First-principles data

Janus SnSSe [P3m1]
functional: HSE06@PBE
theoretical VBM–CBM gap: 1.40 eV
measured: SnSSe (alloy, P-3m1): band gap = 1.59 eV (nanostructure, diffuse reflectance)